HSE06 run on Bi4PdO5(SO4)2 (P-4) finished: theoretical minimum direct band gap = 2.30 eV
HSE06 run on triclinic Ag11ScRuO4(PO4)3 (P1) finished: theoretical minimum direct band gap = 1.96 eV
HSE06 run on monoclinic Ac2MgGeO6 (C2/m) finished: theoretical minimum direct band gap = 5.75 eV, bandgap calculated with spin–orbit coupling (SOC) = 5.62 eV, volumetric mass density = 8.82 g cm⁻³, E_compound − E_competing phases = -1 meV atom⁻¹
HSE06 run on rhombohedral SrCaAlTaO6 (R3) finished: theoretical minimum direct band gap = 5.59 eV, bandgap calculated with spin–orbit coupling (SOC) = 5.47 eV
HSE06 run on Hf4TeO10 (P-1) finished: theoretical minimum direct band gap = 4.52 eV
HSE06 run on hexagonal Ba3Al4O9 (P6322) finished: theoretical minimum direct band gap = 5.11 eV, volumetric mass density = 4.16 g cm⁻³, E_compound − E_competing phases = 20 meV atom⁻¹
HSE06 run on trigonal Ba2ZnH6 (P-3m1) finished: theoretical minimum direct band gap = 2.67 eV, bandgap calculated with spin–orbit coupling (SOC) = 2.50 eV
HSE06 run on triclinic V4Re2Si4O25 (P-1) finished: theoretical minimum direct band gap = 5.12 eV, bandgap calculated with spin–orbit coupling (SOC) = 5.08 eV
HSE06 run on BaCa4O5 (R-3m) finished: theoretical minimum direct band gap = 4.06 eV, bandgap calculated with spin–orbit coupling (SOC) = 3.74 eV
HSE06 run on orthorhombic Bi(TeO3)I (Pmn21) finished: theoretical minimum direct band gap = 3.57 eV, bandgap calculated with spin–orbit coupling (SOC) = 2.54 eV, volumetric mass density = 5.23 g cm⁻³, E_compound − E_competing phases = 38 meV atom⁻¹
HSE06 run on orthorhombic CsAg2I3 (Pnma) finished: theoretical minimum direct band gap = 3.36 eV
HSE06 run on molybdenite (molybdenum disulfide) (P63/mmc) finished: theoretical minimum direct band gap = 2.15 eV
HSE06 run on cubic Cu3OCl (P213) finished: theoretical minimum direct band gap = 2.75 eV
HSE06 run on elpasolite cesium silver indium chloride finished: theoretical minimum direct band gap = 2.37 eV, bandgap calculated with spin–orbit coupling (SOC) = 2.35 eV
HSE06 run on monoclinic YNiF5 (C2/c) finished: theoretical minimum direct band gap = 6.41 eV
r2SCAN run on tetragonal Ba3Hf2O7 (I4/mmm) finished: theoretical minimum direct band gap = 4.25 eV
HSE06 run on rhombohedral KBa7Bi3Te3 (R3) finished: theoretical minimum direct band gap = 1.59 eV, bandgap calculated with spin–orbit coupling (SOC) = 1.14 eV
HSE06 run on monoclinic MgZnSnIrSbO8 (P2) finished: theoretical minimum direct band gap = 2.46 eV, volumetric mass density = 6.99 g cm⁻³, E_compound − E_competing phases = 55 meV atom⁻¹
HSE06 run on trigonal HgZn3Te4 (P3m1) finished: theoretical minimum direct band gap = 1.30 eV, bandgap calculated with spin–orbit coupling (SOC) = 0.98 eV
HSE06+D3 run on orthorhombic SnICl (Pnma) finished: theoretical minimum direct band gap = 3.11 eV, bandgap calculated with spin–orbit coupling (SOC) = 2.89 eV, volumetric mass density = 5.22 g cm⁻³, E_compound − E_competing phases = -19 meV atom⁻¹
HSE06 run on tetragonal lanthanum tantalate (I41/amd) finished: theoretical minimum direct band gap = 6.15 eV, bandgap calculated with spin–orbit coupling (SOC) = 6.07 eV
HSE06 run on Sr5Te2S3 (R-3m) finished: theoretical minimum direct band gap = 3.03 eV, bandgap calculated with spin–orbit coupling (SOC) = 2.09 eV
HSE06 run on SrScGaGeO6 (P21/c) finished: theoretical minimum direct band gap = 5.44 eV, bandgap calculated with spin–orbit coupling (SOC) = 5.44 eV
HSE06 run on rhombohedral thallium arsenic selenide (R3m) finished: theoretical minimum direct band gap = 1.02 eV; vs experimental value: band gap 1.3 eV
r2SCAN run on monoclinic BiSc3Ti5O16 (C2/m) finished: theoretical minimum direct band gap = 1.81 eV
HSE06 run on orthorhombic NdYN2 (Pna21) (remark: 4f levels left out) finished: theoretical minimum direct band gap = 2.05 eV, bandgap calculated with spin–orbit coupling (SOC) = 1.95 eV
HSE06 run on rhombohedral Ra4ThO6 (R-3c) finished: theoretical minimum direct band gap = 3.94 eV
HSE06 run on pyrochlore bismuth platinate finished: theoretical minimum direct band gap = 2.24 eV, bandgap calculated with spin–orbit coupling (SOC) = 1.83 eV
HSE06 run on CsYCdSe3 (Cmcm) finished: theoretical minimum direct band gap = 3.14 eV, bandgap calculated with spin–orbit coupling (SOC) = 3.02 eV; vs experimental value: optical gap 2.54 eV (for light along the 11.1 Å axis, at an unstated temperature, by optical absorption, on a single crystal)
HSE06 run on cubic NaSr3SiS3 (I-43m) finished: theoretical minimum direct band gap = 2.40 eV, bandgap calculated with spin–orbit coupling (SOC) = 2.22 eV
HSE06 run on rhombohedral Ba3Sc4O9 (R-3m) finished: theoretical minimum direct band gap = 5.27 eV
r²SCAN+rVV10 run on tetragonal Ga5B3P8 (P-4) finished: theoretical minimum direct band gap = 1.28 eV